ordered CdS0.2Te0.8 (space group Cm, no. 8) was studied in Stillinger-Weber (force field), where its atomic volume equals 32.0 A^3/atom.
Within DFT-r2SCAN, Si4Ge3C (space group P-43m, no. 215) is found to have an atomic volume of 18.0 A^3/atom.
When BeAu (P213) is measured, the volume is 12.71 Å³/atom (diffraction). B20 BeAu was studied in PET-MAD-S 1.6 (machine-learned potential), where its atomic volume equals 13.0 A^3/atom.
Within DFT-r2SCAN, LuAsS4 (space group I4_1/amd, no. 141) is found to have an atomic volume of 23.8 A^3/atom.
Within DFT-PBE, Al4Pt2Ir (space group Cm, no. 8) is found to have an atomic volume of 17.6 A^3/atom.
Within PET-MAD-S 1.6 (machine-learned potential), ordered Al0.75Ga0.25P (space group Pm, no. 6) is found to have an atomic volume of 20.5 A^3/atom.
Within PET-OMAD-S (machine-learned potential), In2AlPSb2 (space group Cm) is found to have an atomic volume of 29.3 A^3/atom.
NaGaTe2 (space group I4/mcm) was studied in DFT-PBEsol, where its atomic volume equals 27.6 A^3/atom.
Within Stillinger-Weber (force field), Zn2HgCdS4 (space group P3m1, no. 156) is found to have an atomic volume of 22.2 A^3/atom.
Within DFT-PBEsol, BiSi2NbO8 (space group I-4m2) is found to have an atomic volume of 11.6 A^3/atom.
Within DFT-PBEsol, VHfSi2Ge2 (space group F222, no. 22) is found to have an atomic volume of 15.0 A^3/atom.
Within SevenNet-0 (machine-learned potential), InAlCO (space group P3m1, no. 156) is found to have an atomic volume of 14.7 A^3/atom.
In experiments on Al2O3 (R-3c), the volume is 8.47 Å³/atom (300 K, diffraction). alpha-Al2O3 (space group R-3c) was studied in DFT (LDA), where its atomic volume equals 8.3 A^3/atom.
GaAl3As4 (space group R3m) was studied in MACE-MPA-0 (machine-learned potential), where its atomic volume equals 23.4 A^3/atom.
Within PET-OMat-S+D3(BJ) (machine-learned potential), HgCd3STeSe2 (space group Cm, no. 8) is found to have an atomic volume of 29.4 A^3/atom.
Within RPBE, Co6NbTi (space group P4/mmm, no. 123) is found to have an atomic volume of 12.0 A^3/atom.
Experimentally, BaPSe3 (P21/c) has a volume of 28.68 Å³/atom (diffraction). Within DFT-PBE, BaPSe3 (space group P21/c) is found to have an atomic volume of 30.2 A^3/atom.
Within DFT (LDA), Zn2SO (space group P4/mmm, no. 123) is found to have an atomic volume of 12.5 A^3/atom.
GaInPSb (space group R3m, no. 160) was studied in DFT-PBE, where its atomic volume equals 28.4 A^3/atom.
Within DFT-r2SCAN, ordered Ta0.5Nb0.5C (space group R-3m, no. 166) is found to have an atomic volume of 11.2 A^3/atom.
Measurements on Mn3Ca2O8 (C2/m) find a volume of 11.53 Å³/atom (diffraction). Within DFT-PBEsol, Mn3Ca2O8 (space group C2/m, no. 12) is found to have an atomic volume of 11.4 A^3/atom.
Within PET-MAD-S 1.6 (machine-learned potential), W2TiCN2 (space group P-6m2, no. 187) is found to have an atomic volume of 10.1 A^3/atom.
Hg2Mg6Cd2S8TeSe (space group Pm, no. 6) was studied in DFT-PBEsol, where its atomic volume equals 24.8 A^3/atom.
GaCuPCl (space group R3m, no. 160) was studied in DFT-PBE, where its atomic volume equals 21.0 A^3/atom.